DFT results

Q: What does optB88-vdW give for Ni3Ti-type Pd₃Ti?
A: The V/N is 15 Å³ per atom.
In the lab, Pd3Ti (Pm-3m) shows a volume of 13.94 Å³/atom (diffraction).

Task: estimate the PET-OMATPES (a learned potential that was trained on r2SCAN), at its own relaxed structure and not DFT's result for alpha-AlNa₃F₆.
Answer: E_f -3.4 eV atom⁻¹
When AlNa3F6 (P21/c) is measured, the formation enthalpy is -3312 kJ/mol (298 K, Kubaschewski's thermochemical tables).